{"compound": "MgPbP2", "space_group": "I-42d", "method": "PBEsol+D3", "theoretical bandgap [eV]": 0.42}
{"compound": "NaScAg2Cl6", "space_group": "R3", "system": "under 3 GPa", "method": "HSE06 hybrid DFT", "unit-cell parameter a [Å]": 6.695, "c-axis lattice parameter [Å]": 17.46, "density ρ [g/cc]": 3.649, "average nearest-neighbor distance [Å]": 2.512, "min. Sc–1NN distance [Å]": 2.467, "largest Sc–ligand distance in the first coordination shell [Å]": 2.476}
{"compound": "Co4Ni5Pt", "space_group": "Amm2", "system": "sheared by +1.8% between the [100] and [001] axes", "method": "DFT (PBEsol)", "total magnetic moment per atom [μB per atom]": 1.03}
{"compound": "SrAsH", "space_group": "R3m", "system": "ε_biax = -1.5% in the (0001) plane", "method": "HSE06 hybrid DFT", "theoretical bandgap [eV]": 1.26}
{"compound": "MgPd6Ga", "space_group": "P4/mmm", "method": "HSE06 hybrid DFT", "bulk elastic modulus [GPa]": 148}
{"compound": "SrTa2O6", "space_group": "C2/m", "system": "(100) plane strained biaxially by +1.5%, remaining dimensions unchanged", "method": "r2SCAN meta-GGA", "remark": "doubtful", "hole eff. mass (directional harmonic avg.) [mₑ]": 1.334}
{"compound": "Pt2Al", "space_group": "Pmma", "system": "ε_biax = -2% in the (100) plane", "method": "DFT (PBEsol)", "mean density of states in a window of roughly ±0.4 eV centred on EF [states/eV per atom]": 0.239, "energy relative to the unstrained structure [meV/atom]": 14.93, "average in-plane stress (tensile positive) [GPa]": -8.344}
{"compound": "Ag4Cd2SiGeS8", "space_group": "Pm", "system": "(001) plane strained biaxially by +2%, remaining dimensions unchanged", "method": "HSE06 hybrid DFT", "average nearest-neighbor distance [Å]": 2.335, "min. Si–1NN distance [Å]": 2.137, "largest Si–ligand distance in the first coordination shell [Å]": 2.156}
{"compound": "C10H10O4S2", "space_group": "P-1", "system": "under 2 GPa", "lab value": "C10H10O4S2 (P-1) at ambient pressure: volume 10.29 Å³/atom (296 K, diffraction)", "method": "HSE06+D3", "V/N [Å³/atom]": 9.0}
{"compound": "BTe3O3F15", "space_group": "P63/m", "system": "+1.5% biaxial strain in the (0001) plane", "method": "rVV10", "energy relative to the unstrained structure [meV/atom]": 0.903, "average in-plane stress (tensile positive) [GPa]": 0.619}
{"compound": "Ba2CoLiN", "space_group": "P4/mmm", "method": "PET-OMat-S (machine-learned potential)", "lowest optical phonon frequency at Γ (imaginary shown as negative) [cm^-1]": 48.68}
{"compound": "CsZnP", "space_group": "P-6m2", "system": "-2.4% [1-100] uniaxial strain, lateral dimensions fixed", "method": "DFT (PBEsol)", "theoretical smallest direct gap [eV]": 0.733}
{"compound": "K2Ga2As3", "space_group": "P21/c", "system": "+0.75% uniaxial deformation along [100]", "lab value": "unstrained K2Ga2As3 (P21/c): volume 25.95 Å³/atom (diffraction)", "method": "PET-OMAD-S (machine-learned potential)", "V/N [Å³/atom]": 25.9}
{"compound": "BaFe2Ga5", "space_group": "Immm", "method": "r2SCAN meta-GGA", "bulk elastic modulus [GPa]": 58}
{"compound": "ordered Cs1.5Na1.5As", "space_group": "P3m1", "method": "r2SCAN meta-GGA", "ΔEf [eV per atom]": -0.45}
{"compound": "Li3AgI4", "space_group": "Amm2", "method": "PET-OMat-S (machine-learned potential)", "lowest optical phonon frequency at Γ (imaginary shown as negative) [cm^-1]": 21.93}
{"compound": "HgMg2S2Se", "space_group": "R3m", "method": "r2SCAN meta-GGA", "ΔEf [eV per atom]": -1.14}
{"compound": "TiO2", "space_group": "Ama2", "system": "on the lattice of GeO2", "lab value": "unstrained TiO2 (anatase, I41/amd): hole mass 0.8 m_e (298 K)", "method": "r2SCAN meta-GGA", "hole eff. mass (directional harmonic avg.) [mₑ]": 2.479, "median of the energy distribution of optical transitions [eV]": 7.306}
{"compound": "Mn3Cu2Ag3", "space_group": "Immm", "method": "PET-OMat-S (machine-learned potential)", "Hill shear modulus [GPa]": 36.56, "Young's modulus (Voigt–Reuss–Hill average) [GPa]": 97.74, "Voigt-Reuss-Hill Poisson ratio ν_VRH": 0.337, "longitudinal wave speed cL in a polycrystal [km/s]": 4.208, "polycrystalline shear wave velocity [km/s]": 2.088, "Debye temperature from elastic constants [K]": 281.4}
{"compound": "PtSiGe", "space_group": "P42/mmc", "method": "RPA@r2SCAN", "configurational energy (P4/nmm ordering taken as zero) [meV/atom]": 35.55}
{"compound": "Zr2CoAs2", "space_group": "P63/mmc", "method": "r2SCAN meta-GGA", "ΔEf [eV per atom]": -1.04}
{"compound": "Co4Pd4Ni", "space_group": "I4/mmm", "method": "EAM (force field)", "Hill shear modulus [GPa]": 57.17, "Young's modulus (Voigt–Reuss–Hill average) [GPa]": 155.2, "elastic stiffness c11 [GPa]": 276.2, "elastic stiffness c12 [GPa]": 110.4, "elastic stiffness c13 [GPa]": 161.3, "elastic stiffness c33 [GPa]": 214.8}
{"compound": "CdSiN2", "space_group": "R-3m", "method": "r2SCAN meta-GGA", "density ρ [g/cc]": 4.494, "average nearest-neighbor distance [Å]": 1.797, "unit-cell parameter a [Å]": 3.594, "c-axis lattice parameter [Å]": 16.70, "avg. NN distance at the Si site (2 neighbors) [Å]": 1.599}
{"compound": "SrNiO3", "space_group": "P63mc", "system": "(11-20) plane strained biaxially by -2.25%, remaining dimensions unchanged", "method": "HSE06 hybrid DFT", "theoretical bandgap [eV]": 3.03}